Within GGA-PBEsol, B₂NAs (P3m1, #156) is found to have a density ρ of 4.742 g/cm^3, an average nearest-neighbor distance of 1.721 Å, a lattice parameter along the a axis of 2.988 Å, a unit-cell edge length c of 5.008 Å and a mean distance between the arsenic site and the 4 closest atoms of 1.970 Å.

CaZrO₃ (P3m1, #156) ((0001) plane strained biaxially by +1%) was studied in SevenNet-l3i5+D3(BJ) (machine-learned potential), where its lowest Γ-point phonon frequency excluding acoustic modes (imaginary reported as negative) equals 159.7 cm-1.

Within PBE+D3, Zn7HgSe6Te2 (Amm2) (remark: doubtful: the cell isn't fully relaxed) is found to have a volume of 25.1 Å³/atom.

YGaAl₂N₄ (C2/m, #12) ([100] axis strained uniaxially by +1%) was studied in HSE06@PBE, where its computed minimum direct band gap equals 3.119 eV.

TiO₂ (P4₂/nmc, #137) (P = 8 GPa) was studied in GGA-PBEsol, where its computed Eg equals 2.37 eV. As measured, TiO2 (phase not stated) at ambient pressure has a band gap of 3.05 eV (at T above 800 K).

Within PBE0@PBE, rock-salt MgO ((001) plane strained biaxially by +1.2%) is found to have a computed minimum direct band gap of 6.729 eV. Measurements on unstrained MgO (Fm-3m) find a band gap of 7.83 eV.

zinc-blende ZnTe was studied in GGA-PBE (remark: without LO-TO splitting), where its highest phonon wavenumber at q = 0 (without LO–TO splitting) equals 173 cm-1. Measurements on it find a highest zone-centre phonon of 177 cm⁻¹ (zinc blende, single crystal, 300 K, off-resonance Raman).

Within r2SCAN meta-GGA, ordered Ge₀.₅Si₀.₅O₂ (C2, #5) ([100] axis strained uniaxially by +2.4%) is found to have a computed Eg of 4.31 eV.

VCoSi (F-43m) (+1% uniaxial strain along [001]) was studied in AM05 (remark: without LO-TO splitting), where its highest phonon wavenumber at q = 0 (without LO–TO splitting) equals 382 cm-1.

Within GGA-PBE, a two-dimensional crystal of SnBiSbTe₄ is found to have an E_vac − E_CBM of 4.40 eV.

rutile VO2 (P42/mnm) was studied in GGA-PBE, where its D(E) averaged from about 0.2 eV below to about 0.2 eV above EF equals 0.505 states/eV per atom, its spin polarisation near the Fermi level equals 99.17 % and its largest local spin magnetic moment μ_spin equals 1.046 μ_B.

Within PBE0@PBE, Sr₂HfZrO₆ (Pmma, #51) is found to have a computed Eg of 6.31 eV.

In2SbAs (P-4m2) (+1.5% uniaxial strain along [001]) was studied in GGA-PBE, where its volume equals 33.1 Å³/atom.

Mg4AlNbO8 (I-4) (+2.25% shear strain between [001] and [100]) was studied in HSE06@PBE, where its computed Eg equals 5.16 eV.

Within GGA-PBE, CrGeTe₂ (Pnnm, #58) is found to have a D(E) averaged from about 0.2 eV below to about 0.2 eV above EF of 0.261 states/eV per atom, a spin polarisation near the Fermi level of 97.91 % and a largest local spin magnetic moment μ_spin of 3.447 μ_B.

FeCl₂ (C2/m, #12) ([010] axis strained uniaxially by +1.5%) was studied in GGA-PBEsol (remark: not the ground state), where its largest local spin magnetic moment μ_spin equals 3.367 μ_B. Experiment gives unstrained FeCl2 (R-3m) an ordered moment of 4.2 μB (for Fe, 4.2 K).